| Formula | Space group | Case | Functional | Remark | Result | experiment |
|---|---|---|---|---|---|---|
| TiCoSi (titanium cobalt silicide) | Pnma | - | LDA (VWN) | - | average DOS within approximately ±0.4 eV of the Fermi level 0.748 states/eV per atom | - |
| La2Sc2SnSi | I4mm | - | PET-OMAD-S (machine-learned potential) | - | elastic modulus C44 8.01 GPa; Poisson's ratio (Hill) 0.323 | - |
| NbSe2 | - | sheet | GFN1-xTB (tight binding) | without LO-TO splitting | highest Γ-point phonon frequency 267 cm⁻¹ | - |
| RbNaBeF4 (rubidium sodium beryllium fluoride) | P6_3 | - | HSE06@PBE | - | calculated bandgap energy 8.47 eV | - |
| Be3HgO4 (beryllium mercury oxide) | I-42m | - | PBE+D3(BJ) | doubtful | orientationally averaged effective hole mass (harmonic average) 1.940 m_0 | - |
| CdCoV2O7 (cadmium cobalt vanadium oxide) | Ima2 | - | PBE+U | - | atomic volume 11.5 Å3/atom | - |
| GeTe | F-43m | - | DFT-LDA | - | formation energy per atom 0.30 eV per atom | GeTe (R3m): formation enthalpy = -49.6 kJ/mol (at 298 K) |
| ZrSi5Ge6 | C2 | - | PET-OMAD-S (machine-learned potential) | - | formation energy per atom 0.15 eV per atom | - |
| InCoF4 | P21/c | - | PBE+U | - | maximum atom-resolved spin moment 2.780 μ_B | - |
| YCrB2 (yttrium chromium boride) | P6_3/mmc | - | DFT (PBE) | - | atomic volume 13.2 Å3/atom | - |
| NaFeAs (sodium iron arsenide) | P4/nmm | uniaxial strain ε = +2% along [001] | DFT (PBE) | doubtful | average DOS within approximately ±0.2 eV of the Fermi level 0.515 states/eV per atom; energy difference ΔE with respect to the unstrained lattice 0.739 meV/atom; applied uniaxial stress (σ > 0 for tension) 0.766 GPa | - |
| ordered W0.5Mo0.5O2 | P-6m2 | -1% equibiaxial strain in (0001) | PET-OMat-S+D3(BJ) (machine-learned potential) | - | energy difference ΔE with respect to the unstrained lattice 5.329 meV/atom; direction-averaged in-plane stress σ_ip (positive for tension) -7.587 GPa | - |